First-principles data

According to PBE0@PBE, NaSbTe$_2$ (#166) has a calculated lowest direct band-gap energy E$_{dir}$ of 2.044 eV. Experimentally, NaSbTe2 (alloy, Fm-3m) has a band gap of 0.47 eV.
According to WC, GeSiO$_4$(100) (#65) (t$_{film}$ = 15.2 Å) (remark: doubtful: it includes the strain energy of another functional's geometry) has a surface energy per unit area of 1.5 J/m^2.